Crystal  Symmetry  Case  Method  Remark  Result  expt.
C49 TiSi2 (001)  Cmcm  film 3.6 angstroms in thickness  DFT-PBE  -  work function Φ 4.32 eV  TiSi2 (Fddd): work function 3.95 eV
orthorhombic PdGe (001)  -  film 12.7 angstroms in thickness  DFT-PBEsol  -  electronic DOS in a window of about ±0.2 eV centered on the Fermi energy 0.443 states/eV per atom  -
tetragonal ZrSiO4 (100)  I-4m2  film 7.4 angstroms in thickness  DFT-r2SCAN  -  E_vac − E_VBM 6.05 eV  -
triclinic GaAlO3  P1  neutral vacancy on the Ga sublattice (VGa) (4-fold site), 30-atom supercell, referenced to the pure elements  DFT-PBEsol  -  defect formation enthalpy ΔHf 9.40 eV  -
WMo2S6  -  2D form  DFT-PBEsol  -  E_vac − E_VBM 5.89 eV  -
As2Se2S  -  2D form  HSEsol  -  E_vac − E_VBM 6.23 eV  -
B20 NiSi  P213  neutral vacancy on the Ni sublattice (VNi), Si-rich environment, 32 atoms per supercell  RPBE  doubtful: it includes the strain energy of another functional's geometry  defect formation enthalpy ΔHf 0.29 eV  -
AlN  Fm-3m  (001) surface, 16.2 Å film  DFT-PBEsol  -  mean nearest-neighbour (NN) spacing 2.016 angstrom; slab thickness d between the centres of the outermost atoms 14.24 angstrom; shortest interatomic distance d_min 1.996 angstrom  -
AlB2-type YB2  P6/mmm  -  DFT-PBEsol  -  mean atomic volume 11.8 Å^3/atom  volume 12.12 Å³/atom (diffraction)
rhombohedral YAlO3  R-3c  -  DFT-PBE  -  calculated minimum direct band gap 5.084 eV  -
monoclinic Ta2PdS6  C2/m  2D form, number of layers: 2  vdW-DF-cx  -  calculated energy band gap 0.00 eV  Ta2PdS6 (C2/m): band gap 0.82 eV (nanostructure, 3 layers)
tetragonal LiCoAs  P4/nmm  neutral vacancy on the Li sublattice (VLi), 24-atom supercell, referenced to the pure elements  DFT-r2SCAN  -  defect formation enthalpy ΔHf 1.29 eV  -
monoclinic W3MoSTe7  Pm  -  PBE+D3(BJ)  -  lattice parameter a 6.170 angstrom; unit-cell parameter b 3.432 angstrom; c-axis length 13.37 angstrom; crystallographic density Dx 9.233 g/cm3; mean nearest-neighbour (NN) spacing 2.677 angstrom; conventional-cell β 92.25 °  -
rock-salt NaF (001)  -  film 9.0 angstroms in thickness  r²SCAN+D3(BJ)  -  E_vac − E_VBM 7.21 eV  -
tetragonal Be2Cd3S4Te (100)  I-4m2  film 3.9 angstroms in thickness  r²SCAN+D3(BJ)  doubtful: it includes the strain energy of another functional's geometry  surface energy per unit area 0.41 J m⁻²  -
LaNdO3  P3m1  -  rSCAN  doubtful: it includes the strain energy of another functional's geometry  formation enthalpy -3.70 eV atom⁻¹  -